{"formula": "monoclinic Sn2STeSe2", "sg": "Cm", "xc": "r2SCAN+D3(BJ)", "heat of formation [eV/atom]": -0.3}
{"formula": "NiSi2", "sg": "Fm-3m", "case": "+0.75% biaxial strain in the (110) plane", "xc": "optPBE-vdW", "wavenumber of the lowest-lying optical phonon at the Brillouin zone centre (negative if imaginary) [cm⁻¹]": 274.7}
{"formula": "tetragonal FeCuI4", "sg": "I-4", "xc": "r2SCAN meta-GGA", "remark": "not the ground state; without LO-TO splitting", "highest Γ-point phonon frequency [cm⁻¹]": 225}
{"formula": "cubic Al3BN4", "sg": "P-43m", "case": "under an applied pressure of 4.5 GPa", "xc": "DFT (PBEsol)", "static εr": 10}
{"formula": "cubic Li3NaBr4", "sg": "Pm-3m", "xc": "DFT (PBEsol)", "remark": "doubtful", "mh* (harmonic average over directions) [m₀]": 0.867}
{"formula": "tetragonal Zn2TiSi", "sg": "P4/mmm", "case": "+1% equibiaxial strain in (001)", "xc": "rSCAN", "density of states within about 0.2 eV of the Fermi energy [states/eV per atom]": 0.280, "mean Fermi velocity ⟨vF⟩ [10⁵ m/s]": 6.589, "strain energy per atom [meV per atom]": 2.048, "average in-plane normal stress (+ tensile, − compressive) [GPa]": 2.653}
{"formula": "tetragonal Cd4MgO5", "sg": "I-4", "xc": "DFT-LDA", "heat of formation [eV/atom]": -1.4}
{"formula": "NaLuO2", "sg": "P63/mmc", "xc": "r2SCAN meta-GGA", "heat of formation [eV/atom]": -3.1}
{"formula": "BaCaAuSb", "sg": "F-43m", "xc": "HSE06 hybrid DFT", "calculated electronic band gap [eV]": 0.8}
{"formula": "trigonal Bi2Mg2Ca", "sg": "P-3m1", "case": "under an applied pressure of 2 GPa", "xc": "DFT (PBEsol)", "wavenumber of the lowest-lying optical phonon at the Brillouin zone centre (negative if imaginary) [cm⁻¹]": 59.85, "directionally averaged lattice thermal conductivity κL at room temperature [W/(m·K)]": 5.323, "κL (⊥ c, 300 K) [W/(m·K)]": 5.008, "lattice thermal conductivity κL along c at room temperature [W/(m·K)]": 5.953, "directionally averaged lattice thermal conductivity at room temperature without isotope scattering [W/(m·K)]": 5.346, "lab value": "Bi2Mg2Ca (P-3m1) at ambient pressure: thermal conductivity 2.91 W/(m K) (polycrystal, 295 K, less the electrons' part, measured total less Wiedemann-Franz electronic part); Bi2Mg2Ca (P-3m1) at ambient pressure: thermal conductivity 2.9 W/(m K) (polycrystal, 302 K, less the electrons' part)"}
{"formula": "trigonal PtHf3S3Se5", "sg": "P3m1", "xc": "HSE06 hybrid DFT", "calculated minimum direct band gap [eV]": 1.670, "mh* (harmonic average over directions) [m₀]": 0.279}
{"formula": "BeZn2SeTeS", "sg": "Cm", "xc": "DFT (PBEsol)", "a-axis lattice constant [Å]": 20.31, "unit-cell edge length b [Å]": 3.914, "length of lattice vector c [Å]": 6.754, "theoretical density [g/cm3]": 4.961, "mean nearest-neighbour (NN) spacing [Å]": 2.306, "lattice angle β of the conventional cell [degrees]": 109.3}
{"formula": "tetragonal TiPS", "sg": "P4/nmm", "xc": "r2SCAN meta-GGA", "heat of formation [eV/atom]": -1.1}
{"formula": "tetragonal Heusler CoRh2Sb", "xc": "HSE06 hybrid DFT", "remark": "without LO-TO splitting", "highest Γ-point phonon frequency [cm⁻¹]": 226}
{"formula": "cubic HgRbLiTe", "sg": "F-43m", "xc": "HSE06 hybrid DFT", "volume per atom [Å³/atom]": 33}
{"formula": "orthorhombic PbLu", "sg": "Cmcm", "xc": "DFT-LDA", "density of states within about 0.2 eV of the Fermi energy [states/eV per atom]": 0.536, "mean Fermi velocity ⟨vF⟩ [10⁵ m/s]": 5.023}
{"formula": "triclinic In2YCsBrCl5", "sg": "P1", "xc": "DFT (PBEsol)", "bulk modulus K [GPa]": 10}
{"formula": "Ti3Ga5", "sg": "Pmmm", "xc": "HSE06 hybrid DFT", "heat of formation [eV/atom]": -0.5}
{"formula": "rhombohedral HfTeCl2", "sg": "R3m", "xc": "DFT (PBEsol)", "bulk modulus K [GPa]": 78}
{"formula": "rhombohedral VCu3S3Se", "sg": "R3m", "case": "under uniaxial strain of +0.75% in the [11-20] direction", "xc": "DFT (PBEsol)", "static εr": 8}
{"formula": "tetragonal AlPt2CdBa", "sg": "I-4m2", "xc": "r2SCAN meta-GGA", "wavenumber of the lowest-lying optical phonon at the Brillouin zone centre (negative if imaginary) [cm⁻¹]": 62.16}
{"formula": "orthorhombic BGaAl3As5", "sg": "Imm2", "xc": "DFT (PBEsol)", "wavenumber of the lowest-lying optical phonon at the Brillouin zone centre (negative if imaginary) [cm⁻¹]": 60.51}
{"formula": "tetragonal RhMnCaP2", "sg": "I-4m2", "case": "under uniaxial strain of -0.5% in the [100] direction", "xc": "DFT (PBEsol)", "remark": "without LO-TO splitting", "highest Γ-point phonon frequency [cm⁻¹]": 399}
{"formula": "TaNi5", "sg": "C2/m", "xc": "r2SCAN meta-GGA", "remark": "without LO-TO splitting", "highest Γ-point phonon frequency [cm⁻¹]": 267}
{"formula": "Pt4Al", "sg": "I4/m", "xc": "r2SCAN+rVV10", "density of states within about 0.4 eV of the Fermi energy [states/eV per atom]": 0.857}
{"formula": "rhombohedral LaLiNaCsI6", "sg": "R3", "xc": "DFT (PBEsol)", "heat of formation [eV/atom]": -1.6}
{"formula": "MgZn4O5", "sg": "I4/mmm", "case": "+1.5% biaxial strain in the (100) plane, other dimensions held", "xc": "r2SCAN meta-GGA", "strain energy per atom [meV per atom]": 5.813, "average in-plane normal stress (+ tensile, − compressive) [GPa]": 6.131}
{"formula": "triclinic HgNa2Br2I2", "sg": "P1", "xc": "DFT (PBEsol)", "remark": "without LO-TO splitting", "highest Γ-point phonon frequency [cm⁻¹]": 175}
{"formula": "orthorhombic AgNa2Cl3", "sg": "Immm", "case": "-2% equibiaxial strain in (001)", "xc": "PBEsol+D3(BJ)", "volume per atom [Å³/atom]": 20}
{"formula": "orthorhombic ZnCdMg2Te2Se2", "sg": "Pmm2", "xc": "PBEsol+U", "volume per atom [Å³/atom]": 29}
{"formula": "Ag3Co3SeS5", "sg": "Cm", "xc": "DFT (PBEsol)", "shear modulus (VRH average) [GPa]": 31.04, "isotropic Young's modulus in the Voigt–Reuss–Hill (VRH) scheme [GPa]": 84.69, "highest Γ-point phonon frequency of the simulation cell [cm⁻¹]": 410.9, "isotropic Poisson ratio (VRH)": 0.364, "vL (polycrystal) [km/s]": 4.913, "aggregate shear-wave velocity VS [km/s]": 2.269}
{"formula": "monoclinic ReMo2S5Te", "sg": "Cm", "xc": "rVV10", "density of states within about 0.4 eV of the Fermi energy [states/eV per atom]": 0.362, "shear modulus (VRH average) [GPa]": 26.64, "isotropic Young's modulus in the Voigt–Reuss–Hill (VRH) scheme [GPa]": 67.22, "isotropic Poisson ratio (VRH)": 0.262}